| formula | symmetry | system | experiment | method | remark | result |
|---|---|---|---|---|---|---|
| LuScVFe3 (02-21) surface | R3m | - | - | r2SCAN | - | surface energy 1.94 J m-2 |
| Rh2WO7 | Pc | - | - | r2SCAN+rVV10 | the magnetic order is undecided | total magnetic moment per atom 0.14 Bohr magnetons per atom |
| Sn7Ge3 | Imm2 | - | - | r2SCAN | - | mean atomic volume 31.4 A^3/atom |
| Cr6CN3 | R3 | (01-12) surface, no spin | - | PBEsol | - | surface energy 2.37 J m-2 |
| rock-salt titanium nitride | Fm-3m | - | shear modulus = 173 GPa (Brillouin scattering), Young's modulus = 440 GPa | r2SCAN | - | shear modulus 202.3 GPa; Young's modulus E 495 GPa |
| Cu2Sn2O5 | P4/mmm | - | - | r2SCAN+rVV10 | - | mass per unit volume 5.64 g/cc; signed distance to the hull of all other phases (positive above) 327 meV/atom; cohesive energy of the solid 4.42 eV per atom; total density of states (TDOS) at E_F 0.08 per eV per atom |
| SiP (silicon phosphide) | P-3 | no spin | SiP (Cmc21): volume = 20.64 Å³/atom (293 K, diffraction) | r2SCAN+rVV10 | - | mean atomic volume 21.0 A^3/atom |
| Ti8AlC4 (110) surface | I4/m | - | - | r2SCAN | - | surface energy 2.30 J m-2 |
| Ca2VWO6 | P21/c | - | - | r2SCAN+U | - | mass per unit volume 5.91 g/cc; signed distance to the hull of all other phases (positive above) 4 meV/atom |
| BaSb2Te4 | Fdd2 | no spin | - | HSEsol | - | calculated lowest direct bandgap 1.41 eV; mass per unit volume 6.04 g/cc |
| MgHf | P4/nmm | no spin | - | r2SCAN | - | mean atomic volume 22.5 A^3/atom |
| TiCo2Zn | Fm-3m | - | - | r2SCAN | - | total magnetic moment per atom 0.00 Bohr magnetons per atom |